Simulation summary

1. chromium(III) phosphide [I4/mmm]: HSE06 hybrid DFT largest atomic spin magnetic moment 2.845 μ_B
2. TaWIr3Cu [R3m]: MACE-MPA-0 (machine-learned potential) formation enthalpy 0.0 eV atom⁻¹
3. In2NiAg [F-43m]: DFT (PBEsol) calculated electronic band gap 0.0 eV
4. TaNiAl2 [I-4m2], uniaxial strain ε = -4.5% along [001]: MACE-MPA-0 (machine-learned potential) strain energy per atom 10.55 meV atom⁻¹, uniaxial stress (+ tensile, − compressive) -4.765 GPa
5. TlScF4 [P4/mmm], uniaxial strain ε = +1% along [001]: DFT (PBEsol) (remark: without LO-TO splitting) top zone-centre optical mode 515 cm-1
6. Ge5Si [P-3m1]: r2SCAN meta-GGA G_H 58.59 GPa, Young's modulus E in the Hill approximation 139.9 GPa, elastic stiffness coefficient c11 162.1 GPa, elastic stiffness coefficient c12 38.57 GPa, elastic stiffness coefficient c13 28.12 GPa
7. ordered InSe0.25S0.75 [Pm]: PET-OMAD-S+D3(BJ) (machine-learned potential) cell volume per atom 22 A^3/atom
8. ilmenite-type LiAsO3 [R-3], +1.6% biaxial strain in the (0001) plane: DFT (PBEsol) cell volume per atom 10 A^3/atom; vs observed: unstrained LiAsO3 (R-3): volume = 9.48 Å³/atom (diffraction)
9. fluorite-type AuGa2: DFT (PBEsol) cell volume per atom 19 A^3/atom; vs observed: volume = 18.57 Å³/atom (diffraction)
10. Ti5VO10 [Amm2], biaxially strained by +2% in the (001) plane: DFT (PBEsol) a 10.03 Å, b-axis length 3.858 Å, length of lattice vector c 9.420 Å, ρ_calc 4.102 g/cm³, mean NN distance 1.927 Å, minimum distance from V to its nearest neighbors 1.939 Å
11. Sr2HfPbO6 [I4/m]: SevenNet-0 (machine-learned potential) (remark: without LO-TO splitting) top zone-centre optical mode 712 cm-1
12. Fe2Pt3Ni3 [Cmmm], uniaxial strain ε = +1.5% along [010]: DFT (PBE) density of states within about 0.2 eV of the Fermi energy 0.836 states/eV per atom, near-E_F spin polarization -56.08 %, largest atomic spin magnetic moment 3.117 μ_B, strain energy per atom 1.679 meV atom⁻¹, uniaxial stress (+ tensile, − compressive) 2.794 GPa
13. ordered Cs0.5Li0.5NbO3 [R32]: HSE06@PBE calculated lowest direct band-gap energy E_dir 3.391 eV
14. Ba3ZrTi2O9 [P4/mmm]: DFT (PBEsol) average electron effective mass 0.63 m0
15. GeAl2O4 [Fd-3m]: DFT (PBEsol) average electron effective mass 0.87 m0
16. ordered Sc0.8In0.2N [R-3m], biaxially strained by -1.5% in the (0001) plane: DFT (PBEsol) strain energy per atom 8.124 meV atom⁻¹, ⟨σ_∥⟩ (tension positive) -7.504 GPa
17. Sc4InBN6 [Cm]: DFT (PBEsol) cell volume per atom 11 A^3/atom
18. WReS4, two-dimensional crystal: DFT-LDA work function φ 4.6 eV
19. PdFe [R-3m]: SCAN density of states within about 0.2 eV of the Fermi energy 0.798 states/eV per atom, average electron speed at the Fermi level 4.205 10⁵ m/s, near-E_F spin polarization -67.73 %, largest atomic spin magnetic moment 3.094 μ_B; vs observed: PdFe (P4/mmm): ordered moment = 3.01 μB (powder, for Fe, neutron diffraction at room temperature)
20. CsCl-type argentous fluoride: PET-OMat-S (machine-learned potential) (remark: without LO-TO splitting) top zone-centre optical mode 124 cm-1; vs observed: AgF (NaCl structure, Fm-3m): zone-centre TO phonon = 170 cm⁻¹
21. TiIrNi2Si4 [Pm]: PW91 formation enthalpy -0.4 eV atom⁻¹
22. MgZn [P-6m2], +1.5% biaxial strain in the (0001) plane: PET-MAD-S 1.6 (machine-learned potential) cell volume per atom 18 A^3/atom
23. RuCo2NiSi8 [R3m], pressure: 7.5 GPa: PET-OMAD-S (machine-learned potential) cell volume per atom 13 A^3/atom
24. marcasite-type FeSe2 [Pnnm]: MACE-MPA-0 (machine-learned potential) cell volume per atom 16 A^3/atom; vs observed: volume = 16.51 Å³/atom (148 K, diffraction)
25. CoNiF4 [P2_1/c]: SevenNet-l3i5 (machine-learned potential) cell volume per atom 12 A^3/atom
26. tungsten(VI) sulfide [P4/nmm], pressure: 6 GPa: PET-OMat-S+D3(BJ) (machine-learned potential) cell volume per atom 24 A^3/atom
27. ordered Sc0.5In0.25Ga0.25N [P2/m]: DFT (PBE) calculated electronic band gap 1.6 eV
28. Pt6PbSi2 [P-6]: PET-OMat-S (machine-learned potential) (remark: without LO-TO splitting) top zone-centre optical mode 356 cm-1
29. PtNi5Ge2Si4 [Pm]: SCAN (remark: doubtful: it includes the strain energy of another functional's geometry) formation enthalpy -0.4 eV atom⁻¹
30. Cs2Se3 [Cmc21]: DFT (PBEsol) calculated lowest direct band-gap energy E_dir 0.838 eV
31. ordered TlGaSe0.5Te1.5 [Fmm2], biaxially strained by +1% in the (100) plane: DFT (PBEsol) calculated lowest direct band-gap energy E_dir 0.216 eV
32. zincblende zinc monosulfide [F-43m]: DFT-LDA cell volume per atom 19 A^3/atom; vs observed: volume = 19.84 Å³/atom (diffraction)